Computed values

1. trigonal HfSSe (space group P3m1), +3% biaxial strain in the (0001) plane: PET-OMat-S+D3(BJ) (machine-learned potential) atomic volume 23.9 Å^3/atom
2. CuTaO3 (space group R-3c): PBEsol atomic volume 11.0 Å^3/atom
3. ZrTaSi2 (space group Pmc21): PBEsol atomic volume 16.0 Å^3/atom
4. trigonal MnZnO2 (space group P3m1), -3% biaxial strain in the (0001) plane: PBEsol atomic volume 12.1 Å^3/atom
5. orthorhombic W2MoSi6 (space group C222), +2.4% uniaxial strain along [100]: PBE atomic volume 13.8 Å^3/atom
6. Mg2ZnO3 (space group P-3m1), +1% biaxial strain in the (11-20) plane: rigid-ion Morse (force field) atomic volume 9.5 Å^3/atom
7. hexagonal ordered Ta0.5Nb0.5C (space group P-6): PBE atomic volume 12.2 Å^3/atom
8. romarchite (stannous oxide): PBE+D3 atomic volume 18.6 Å^3/atom; vs experiment: volume = 18.13 Å³/atom (296 K, diffraction)